Calculated properties

Task: estimate the SevenNet-l3i5 (machine-learned potential) result for the (11-20) surface of LaAgF4 in R-3m (4.1 Å film).
Answer: E_surf 0.28 J/m2

Task: estimate the PET-OMAD-S (machine-learned potential) result for MoSSe in #8 (remark: doubtful: it includes the strain energy of another functional's geometry).
Answer: enthalpy of formation -0.84 eV per atom

Q: What does PW91 give for L12-ordered Au₃Ag?
A: The near-Fermi-level density of states (DOS, window half-width ≈ 0.4 eV) is 0.269 states/eV per atom.

Task: estimate the HSE03 result for Te substituting for Br in a sheet of Sc2F3Br3 (1 in 12).
Answer: calculated maximum gap around the Fermi energy 1.649 eV, calculated energy gap between occupied and unoccupied states 1.474 eV, total spin magnetic moment of the cell 1 μB and largest local spin magnetic moment μ_spin 0.471 μB

Q: What does GGA-PBE give for a (010)-oriented surface of SiO₂ in #33 (thickness t = 10.6 Å)?
A: The calculated minimum direct band gap is 3.801 eV.
When bulk SiO2 (P42/mnm) is measured, the optical gap is 8.75 eV (single crystal, 290 K, optical absorption threshold).

Task: estimate the PBEsol+U result for a neutral Se-site vacancy (V(Se)) in Mn₂SSe in #166 (28 atoms per supercell).
Answer: total spin magnetic moment of the cell 0.000 μB and largest local spin magnetic moment μ_spin 4.410 μB

Task: estimate the PET-OMat-S (machine-learned potential) result for a Zn substitutional on Ga (Zn(Ga)) in AlGaSb₂ in #160 (1 in every 7 substituted).
Answer: ΔE_sub 0.28 eV

Task: estimate the GGA-PBE result for the (110) surface of SrAg2 in Imma (6.2 Å film).
Answer: WF 3.26 eV

Q: What does PET-OMAD-S+D3(BJ) (machine-learned potential) give for Sb substituting for S in Ga2CS in R3m (1 in 7)?
A: The ΔE_sub is 2.82 eV.

Task: estimate the PBE+D3 result for a Zn substitutional on Li (Zn(Li)) (11-fold site) in Li₂Si in #166 (1 in every 16 substituted).
Answer: near-Fermi-level density of states (DOS, window half-width ≈ 0.4 eV) 0.186 states/eV per atom

Task: estimate the SCAN result for a neutral Ca-site vacancy (V(Ca)) in PbCa₂O₄ in #55 (28 atoms per supercell).
Answer: calculated maximum gap around the Fermi energy 1.389 eV and calculated energy gap between occupied and unoccupied states 0.000 eV
As measured, undoped PbCa2O4 (orthorhombic, Pbam) has a band gap of 2.94 eV (powder).

Task: estimate the GGA-PBEsol result for a Co substitutional on Li (Co(Li)) in LiInO in #123 (dopant: Co, 12.5%).
Answer: near-Fermi-level density of states (DOS, window half-width ≈ 0.4 eV) 0.298 states/eV per atom, spin polarization P close to the Fermi level -46.11 %, total spin magnetic moment of the cell 1.373 μB and largest local spin magnetic moment μ_spin 1.167 μB